How well do first-principles methods describe Pb6(Te2O6)(TeO3)2Br4 (C2/m)?

Volume. In the lab it is 19.83 Å³/atom (296 K, diffraction). Calculations give 19.53 Å³/atom with r2SCAN+rVV10 and 20.12 Å³/atom with DFT-r2SCAN.